Calculated properties

aluminum tin fluoride (AlSnF6) (space group R-3, no. 148) by r²SCAN → density 4.14 g/cm³, energy above competing phases 159 meV/atom, cohesive energy 4.59 eV/atom
thallium silver nickel fluoride (Tl2AgNiF5) (space group P4/mmm, no. 123) by r2SCAN+U → net moment 0.0 μB per atom
Mn4O3(AsO4)2 (space group P-1) by r2SCAN+U+rVV10 → largest atomic moment 3.32 μB, magnetisation 0.00 T, lead of parallel spins over the best other order -33 meV per magnetic atom
CsFe2OCl5 (space group P4/mmm, no. 123), element: Fe by r2SCAN+U+V → mean U by linear response in r2SCAN 5.14 eV, mean V to the ligands by linear response in r2SCAN 0.56 eV
zirconium monoboride (space group Pbam, no. 55) by GGA-PBE → density 6.20 g/cm³, energy above competing phases 45 meV/atom, cohesive energy 6.94 eV/atom, states at Fermi level 0.54 per eV per atom [lab value: ZrB (NaCl type, Fm-3m): density = 6.5 g/cm³]
Ta-Co-Ni compound TaCo2Ni (space group Ama2, no. 40) by r²SCAN → density 12.39 g/cm³, cohesive energy 5.70 eV/atom, states at Fermi level 0.502 per eV per atom
lithium cobalt gallium hydride (LiCoGaH5) (space group P4/nmm, no. 129) by GGA-PBE → volume 7 Å³ per atom
Ba2TiReO6 (space group Fm-3m) by HSE → energy of formation -2.7 eV per atom
Ni-Cu-Be compound NiCuBe2 (space group Fm-3m, no. 225) by GGA-PBE → energy of formation -0.3 eV per atom
tantalum nitride (Ta3N4) (space group I-43d, no. 220) by GGA-PBE → volume 10 Å³ per atom
rubidium sodium chromium oxide (RbNaCrO4) (space group P-3, no. 147) by r²SCAN → shear modulus 8.9 GPa, Young's modulus 24 GPa
cobalt phosphoselenide (space group Pmn21, no. 31) by r2SCAN+rVV10 → density 6.35 g/cm³, cohesive energy 4.23 eV/atom, states at Fermi level 0.023 per eV per atom [lab value: CoPSe (pyrite type, high-pressure modification, Pa-3): density = 6.29 g/cm³ (298 K, X-ray density)]
corundum-type Ti2O3 (space group R-3c) by r²SCAN → volume 10 Å³ per atom [lab value: volume = 10.53 Å³/atom (diffraction)]
titanium copper carbide (Ti3CuC) (space group Pm-3m, no. 221) by r²SCAN → density 5.20 g/cm³, cohesive energy 5.54 eV/atom, states at Fermi level 0.44 per eV per atom
Sr2GeP4 (space group I-42d, no. 122) by r²SCAN → energy of formation -0.8 eV per atom
strontium manganese palladium antimonide (Sr2Mn2PdSb4) (space group P4mm, no. 99) by r²SCAN → density 6.19 g/cm³, cohesive energy 3.44 eV/atom, states at Fermi level 0.34 per eV per atom